cubic AlN (space group Fm-3m) ([110]–[001] shear strain: +3.6%) was studied in TASK, where its theoretical VBM–CBM gap equals 6.05 eV. Experiment gives unstrained AlN (wurtzite, P63mc) a band gap of 6.2 eV (300 K, direct). orthorhombic InAlPSb (space group Pmm2) (in the InGaPSb lattice) was studied in r2SCAN meta-GGA, where its theoretical VBM–CBM gap equals 0.65 eV. Within HSE06 hybrid DFT, tetragonal VGe2W3 (space group P4/mmm) is found to have a theoretical VBM–CBM gap of 0.00 eV. Within ωB97X, HgZnSSe (space group P3m1) (+1% biaxial strain in the (0001) plane) is found to have a theoretical VBM–CBM gap of 5.01 eV. Within LDA (VWN), trigonal KIrS2 (space group P-3m1) is found to have a theoretical VBM–CBM gap of 1.10 eV. Within B3LYP, AuO2F6 (space group P-1) (at 3 GPa) is found to have a theoretical VBM–CBM gap of 2.50 eV. Within GLLB-SC, half-Heusler LiZnAs (space group F-43m) (pressure: 3 GPa) is found to have a theoretical VBM–CBM gap of 1.51 eV. Experiment gives LiZnAs (F-43m) at ambient pressure a band gap of 1.5 eV (direct). Within SCAN0, trigonal CaBi2O6 (space group P-31m) is found to have a theoretical VBM–CBM gap of 3.55 eV. Hf3Si2 (space group P4/mbm) (+0.5% biaxial strain in the (001) plane) was studied in HSE12s+SOC, where its theoretical VBM–CBM gap equals 0.00 eV. Within MS-PBEl, tetragonal V8Pd (space group I4/mmm) (pressure: 4.5 GPa) is found to have a theoretical VBM–CBM gap of 0.00 eV. Within HISS, cubic ScGa3 (space group Fm-3m) is found to have a theoretical VBM–CBM gap of 0.00 eV. In experiments on ScGa3 (Pm-3m), the band gap is 0 eV (a metal, no gap). Within rev-vdW-DF2, Ta2TiC3 (space group Immm) is found to have a theoretical VBM–CBM gap of 0.00 eV. tetragonal ScNbO4 (space group I4_1/a) was studied in HSE06 hybrid DFT, where its theoretical VBM–CBM gap equals 4.95 eV. Measurements on ScNbO4 (monoclinic wolframite-type, P2/c) find a band gap of 4.8 eV (powder, UV-vis diffuse reflectance). Within GGA-PBEsol, monoclinic AgCNS (pressure: 12 GPa) is found to have a theoretical VBM–CBM gap of 1.40 eV. In the lab, AgCNS (C2/c) shows a band gap of 3.4 eV (powder, nanostructure, diffuse reflectance). Within sX-LDA, orthorhombic YSc2InN4 (space group Cmmm) (under biaxial strain of +1% in the (001) plane, other dimensions fixed) is found to have a theoretical VBM–CBM gap of 1.55 eV. BeZn5SSe5 (space group Pm) (at 1.5 GPa) was studied in B1WC, where its theoretical VBM–CBM gap equals 2.68 eV. rhombohedral MgYCu3Ag (space group R3m) was studied in HSE12s, where its theoretical VBM–CBM gap equals 0.00 eV. trigonal Mo4S2Se5Te (space group P3m1) (in the Ti4S2Se5Te lattice) was studied in r2SCAN meta-GGA, where its theoretical VBM–CBM gap equals 0.00 eV. Within PBE0, tetragonal HgBe4S5 (space group I-4m2) (-1% axial strain in the [110] direction) is found to have a theoretical VBM–CBM gap of 3.82 eV. Within r2SCAN meta-GGA, orthorhombic SrCuO2 (-2% equibiaxial strain in (010)) (remark: doubtful: a missing or small moment may come from starting with too little spin, or none) is found to have a theoretical VBM–CBM gap of 0.00 eV. Experiment gives unstrained SrCuO2 (Cmcm) a band gap of 1.42 eV (single crystal, 300 K, polarized absorption). monoclinic BaCaAg4S4 (space group C2/m) was studied in r2SCAN meta-GGA, where its theoretical VBM–CBM gap equals 1.13 eV. ZnS (space group P3m1) (-2% biaxial strain in the (11-20) plane) was studied in HSEsol, where its theoretical VBM–CBM gap equals 3.28 eV. Measurements on unstrained ZnS (sphalerite, F-43m) find a band gap of 3.67 eV. tetragonal Li2TlAlSe4 (space group I-4) (-1% equibiaxial strain in (001)) was studied in HSE06 hybrid DFT, where its theoretical VBM–CBM gap equals 2.38 eV. altaite (PbTe) (+3.6% [111] uniaxial strain, lateral dimensions fixed) was studied in HSE06 hybrid DFT, where its theoretical VBM–CBM gap equals 1.01 eV. Experimentally, unstrained PbTe (rock salt, Fm-3m) has a band gap of 0.31 eV (300 K).